Computed values

GGA-PBEsol predicts that BaGe4O9 (barium tetragermanate) (space group P321, trigonal) (ε_biax = +0.8% in the (11-20) plane) has a V/N of 13.4 Å^3/atom. When unstrained BaGe4O9 (P3) is measured, the volume is 13.17 Å³/atom (diffraction). r²SCAN predicts that YLuCr2O8 (space group I-4m2, tetragonal) (FM state) has a calculated bandgap energy of 0.00 eV. MACE-MPA-0 (machine-learned potential) gives Mg2Zn5O7 (space group Imm2, orthorhombic) (ordered Imm2 structure with 29% unlike-atom pairs) a lowest zone-centre optic mode frequency (negative when imaginary) of 59.04 1/cm. r²SCAN gives C2H8ZnN2O4Te2 (space group P2_1/c, monoclinic) (pressurized to 8 GPa) an electron effective mass of 0.89 m_e. GGA-PBEsol predicts that KLiCdSe2 (space group C2/m, monoclinic) (remark: without LO-TO splitting) has a top zone-centre optical mode of 362 1/cm. TM gives V5CrFe4 (space group P4/mmm) (remark: doubtful) a total magnetic moment per atom of 0.23 μB/atom. HSEsol predicts that PtAg2Au2 (space group Cm, monoclinic) (using the PtCd2Ag2 cell parameters) has a calculated bandgap energy of 0.00 eV. PET-OMat-S (machine-learned potential) predicts that AgCu2Sn4 (space group C2/m, monoclinic) has a bulk modulus K of 58 GPa. r²SCAN predicts that VAu2 (space group Cmcm, orthorhombic) (remark: doubtful: the cells may differ in a second way, such as a distortion that only some of them made, so their differences needn't come from the stated change) has an average DOS within approximately ±0.4 eV of the Fermi level of 0.592 states/eV per atom. MACE-MPA-0 (machine-learned potential) predicts that Ge3Sn4 (space group C2/m) has a formation energy per atom of 0.17 eV per atom. PET-OMat-S+D3(BJ) (machine-learned potential) gives CBr2Se4 (space group Pna2_1, orthorhombic) a formation energy per atom of 0.06 eV per atom. r²SCAN predicts that Ba2SiSe2S2 (space group P21/m) has a V/N of 28.9 Å^3/atom. AM05 predicts that Ti2ReIr2CoAl2 (space group P-4m2, tetragonal) has a formation energy per atom of -0.74 eV per atom. PBE+U predicts that Eu2Ni5Zn5 (space group Pmmm, orthorhombic) has an a-axis lattice constant of 3.964 Å, a lattice parameter b of 5.366 Å and a unit cell dimension c of 9.093 Å. r²SCAN gives V5CoSi2 (space group P-4m2) a bulk modulus K of 218 GPa. PET-OMat-S (machine-learned potential) predicts that La2V2B3 (space group C2/m) has a bulk modulus K of 83 GPa. GGA-PBEsol gives B2 plutonium monoselenide an average DOS within approximately ±0.2 eV of the Fermi level of 1.934 states/eV per atom, an avg. Fermi velocity vF of 0.951 10⁵ m/s, a spin polarization near EF of 92.71 %, a VRH shear modulus G of 44.03 GPa, a Young's modulus (Voigt–Reuss–Hill average) of 112.1 GPa and an elastic constant C11 of 142.0 GPa. HSE06+D3(BJ) predicts that Cs2NaLaBr2Cl4 (space group P4/mmm, tetragonal) (ordered P4/mmm structure with 33% unlike-atom pairs) has a calculated bandgap energy of 4.40 eV. HSE predicts that Ba4N2S (space group Fd-3m, cubic) has a formation energy per atom of -0.89 eV per atom. MS-PBEl gives Cd3SbI3 (space group Pm, monoclinic) a V/N of 43.6 Å^3/atom. SevenNet-0 (machine-learned potential) predicts that ordered AlP0.5As0.5 (space group P1, triclinic) has a V/N of 22.1 Å^3/atom. r²SCAN gives Tl2GeBr3Cl2I (space group Cm) a calculated smallest valence-to-conduction band gap at the same k-point of 1.037 eV. GGA-PBEsol predicts that W2Ir4CuNi (space group P4/nmm, tetragonal) (ε_biax = +1.5% in the (001) plane) has an average DOS within approximately ±0.4 eV of the Fermi level of 0.669 states/eV per atom, an elastic strain energy of 7.240 meV/atom and a mean in-plane stress (negative in compression) of 5.518 GPa. GGA-PBEsol gives NiCoAl2 (space group P4/mmm, tetragonal) an average DOS within approximately ±0.2 eV of the Fermi level of 0.616 states/eV per atom, an avg. Fermi velocity vF of 4.025 10⁵ m/s, a spin polarization near EF of -1.58 % and a largest atomic spin magnetic moment of 0.341 μ_B. PBEsol+DMFT gives FePO4 (iron phosphate) (space group C2, monoclinic) a largest long-lived d-shell local moment in the paramagnetic state of 4.704 μ_B and a largest instantaneous d-shell moment m_inst of 4.731 μ_B. EAM (force field) gives Fe3Co2PdNi6 (space group Pm, monoclinic) a lowest zone-centre optic mode frequency (negative when imaginary) of 65.78 1/cm. GGA-PBEsol predicts that La2OSeF2 (space group R-3m, rhombohedral) (pressurized to 12 GPa) has a reciprocal of the direction-averaged inverse hole effective mass of 1.202 m_e. PET-MAD-S 1.6 (machine-learned potential) predicts that CaYLi2Sn2 (space group P-3m1, trigonal) has a lowest zone-centre optic mode frequency (negative when imaginary) of 78.65 1/cm. HSE predicts that Zr2MoGe6 (space group C222) has a V/N of 16.8 Å^3/atom. HSE gives ordered Sn0.8Ge0.2Te (space group I4, tetragonal) (remark: doubtful) a calculated bandgap energy of 0.37 eV. HSE gives Sn2ZrO4 (space group P4_2/mbc, tetragonal) a calculated smallest valence-to-conduction band gap at the same k-point of 2.716 eV, a VRH shear modulus G of 21.30 GPa, a Young's modulus (Voigt–Reuss–Hill average) of 57.25 GPa, an elastic constant C11 of 67.78 GPa, an elastic constant C12 of 62.04 GPa and an elastic constant C13 of 32.28 GPa. HSE gives Y4H11F (space group Cm) a calculated smallest valence-to-conduction band gap at the same k-point of 2.357 eV.